Calculated properties

We ran PET-OMat-S (machine-learned potential) on Cr2Co2SiGe in P-6m2 (1 + 1 superlattice) and found that its Debye temperature from elastic wave velocities is 453.8 K. We ran PET-OMat-S (machine-learned potential) on V5Ta in P-3m1, #164 and found that its stiffness matrix element C44 is 33.60 GPa, its Hill-averaged Poisson ratio is 0.444, its isotropic aggregate V_P is 4.767 km/s, its speed of sound (shear waves, polycrystal) is 1.508 km/s and its Debye temperature from elastic wave velocities is 210.5 K. We ran PBEsol on In4CoFe3 in P4/mmm, #123 (remark: doubtful) and found that its ΔH_f is 0.24 eV per atom. When Mg2CaSb2 in I4/mmm, #139 is calculated with PBEsol, the optical reflectivity at a wavelength of 589 nm is 49.63 %, the 589 nm refractive index is 4.713, the imaginary part of the refractive index at 589 nm is 2.188, the 193 nm refractive index is 0.614 and the imaginary part of the refractive index at 193 nm is 2.123. When IrRuFe6 in P-6m2, #187 (superlattice with 1/1 periodicity) is calculated with PBEsol, the theoretical bandgap is 0.00 eV. When L12 Pt3Co is calculated with PBEsol, the cell volume per atom is 14.0 Å³/atom. When it is measured, the volume is 14.06 Å³/atom (diffraction). We ran HSE06 on ordered Cd0.5Hg0.5Te in P3m1, #156 (superlattice with 1/1 periodicity) and found that its cell volume per atom is 35.4 Å³/atom. When Rh2AlGa in Fm-3m (1 + 1 superlattice) is calculated with vdW-DF-cx, the density of states within about 0.4 eV of the Fermi energy is 0.406 states/eV per atom. When Cr3Fe3N2 in P312 (2 + 2 superlattice) is calculated with PBEsol, the ρ is 7.479 g cm⁻³, the average nearest-neighbour interatomic distance is 1.886 Å, the lattice parameter along the a axis is 4.599 Å, the cell parameter along the c axis is 8.521 Å, the mean interatomic distance between chromium and its 2 nearest neighbouring atoms is 1.896 Å and the mean interatomic distance between iron and its 2 nearest neighbouring atoms is 1.879 Å. When tetragonal BaO2 is calculated with r²SCAN, the average electron effective mass is 0.57 m_0. When AlAgS2 in P3m1, #156 is calculated with HSE06, the theoretical bandgap is 2.84 eV. Experiment gives AlAgS2 (I-42d) a band gap of 3.13 eV (single crystal, room-temperature gap). When NbPtSe3Te in P3m1 is calculated with r2SCAN+D3(BJ), the cell volume per atom is 23.3 Å³/atom. We ran MACE-MPA-0 (machine-learned potential) on chalcopyrite SnZnAs2 and found that its cell volume per atom is 26.2 Å³/atom. Experiment gives SnZnAs2 (I-42d) a volume of 25.04 Å³/atom (diffraction). When MnCrB4 in P6/mmm (2 + 2 superlattice) is calculated with PBEsol, the density of states within about 0.4 eV of the Fermi energy is 0.562 states/eV per atom, the spin polarization near E_F is 28.93 %, the max. atomic spin moment m_s is 1.729 Bohr magnetons, the magnetocrystalline anisotropy energy E_MCA (positive favors an easy axis) is -0.017 meV per atom, the MAE density (easy axis if positive) is -0.378 MJ/m³ and the orbital part of the moment on the most strongly magnetic element is -0.002 Bohr magnetons. When BaPtGaSnGe in Aem2 (1 + 1 superlattice) is calculated with PBEsol, the cell volume per atom is 22.9 Å³/atom. When Co2Ti2SiGe in Pmc21, #26 (superlattice with 4/4 periodicity) is calculated with LDA, the theoretical bandgap is 0.00 eV.